We ran PET-OMat-S (machine-learned potential) on IrCo (space group R$\bar{3}$m) (+0.8% strain applied along the [11$\bar{2}$0] axis) (remark: not the ground state) and found that its volume per atom is 13 A^3/atom.
When Sn2Ge3Se5 (space group C2/m) is calculated with GGA-PBE, the mean bond length between the Se site and its 6 nearest neighbours is 2.912 Å.
When titanium dioxide (space group Pnma) is calculated with LDA, the CBM effective mass is 2.43 m_0. When TiO2 (anatase, I41/amd) is measured, the electron mass is 1 m_e (single crystal).
We ran GGA-PBE on InAlNSb (space group R3m) (strained +4.5% in shear between [0001] and [1$\bar{1}$00]) (remark: doubtful) and found that its Fermi velocity averaged over the Fermi surface is 3.919 10⁵ m/s.
When InAl3P4 (space group Pm) is calculated with GGA-PBEsol, the theoretical lowest direct bandgap is 1.659 eV.
When an atomically thin sheet of CdMnCl$_4$ (isotropic in-plane strain of +3.6%) is calculated with HSE, the ionization potential (IP) is 8.0 eV.
We ran MACE-MPA-0 (machine-learned potential) on Li$_4$Rh$_2$MgPb (space group R3m) and found that its compression modulus is 54 GPa.
When NiCu4 (space group R-3m) (+3.6% shear strain between [1-100] and [0001]) is calculated with EAM (force field), the strain-induced change in total energy is 2.140 meV atom⁻¹ and the shear stress σ$_s$ is 1.581 GPa.
When wurtzite indium nitride (space group P6$_3$mc) is calculated with AM05, the volume per atom is 16 A^3/atom. When it is measured, the volume is 15.39 Å³/atom (diffraction).
We ran GGA-PBEsol on Ni4AlAs3 (space group P-3m1) (P-3m1 order with 25% unlike pairs) and found that its ΔH$_f$ is -0.4 eV/atom.
We ran GGA-PBE on AuCuSn$_2$ (space group Imm2) (biaxial ε$_∥$ = -3%, (100) plane) and found that its first-shell Au bond distance (max.) is 2.930 Å and its relative change in the (100) interplanar spacing is 3.348 %.
When L12 Ag$_3$Au (space group Pm$\bar{3}$m) is calculated with GGA-PBE, the ΔH$_f$ is 0.0 eV/atom.
When InVO$_3$ (space group Pnma) is calculated with GGA-PBEsol, the ΔH$_f$ is -1.9 eV/atom.
We ran LDA on Si$_3$C$_2$Ge (space group P3m1) and found that its volume per atom is 13 A^3/atom.
When a sheet of SnCdSSe (+0.8% biaxial strain in its plane) is calculated with LDA (remark: doubtful), the electron affinity is 4.0 eV.
We ran rSCAN on In$_3$ScO$_6$ (space group R3) and found that its theoretical lowest direct bandgap is 2.629 eV.
We ran HSE06@PBE on wurtzite AlP (space group P63mc) (at 3 GPa) and found that its theoretical energy band gap is 2.7 eV. In the lab, AlP (zincblende, F-43m) at ambient pressure shows a band gap of 2.43 eV (300 K, indirect).
When Mg$_2$HgS$_2$Se (space group Cm) is calculated with LDA (remark: without LO-TO splitting), the highest optical phonon frequency at Γ is 360 cm^-1.
We ran vdW-DF-C09 on PdNiTe$_4$ (space group P2/m) (biaxial ε$_∥$ = -1.5%, (001) plane) and found that its theoretical energy band gap is 0.0 eV.
We ran GGA-PBE on Hf$_2$GeSiO$_8$ (space group I$\bar{4}$) (biaxial ε$_∥$ = -1%, (100) plane) and found that its volume per atom is 10 A^3/atom.
We ran PBE+D3(BJ) on Mg$_2$AsCl (space group P3m1) (biaxial ε$_∥$ = +2.4%, (0001) plane) and found that its volume per atom is 24 A^3/atom.
We ran PBEsol+D3(BJ) on InGa$_3$Te$_2$Se$_2$ (space group P3m1) (biaxial ε$_∥$ = -3%, (0001) plane) and found that its theoretical energy band gap is 0.0 eV.
We ran LDA on InBN$_2$ (space group R3) and found that its ΔH$_f$ is -0.5 eV/atom.
When YCrSnO$_5$ (space group P$\bar{1}$) is calculated with PBE+U, the max. atomic spin moment m$_s$ is 1.120 μ_B.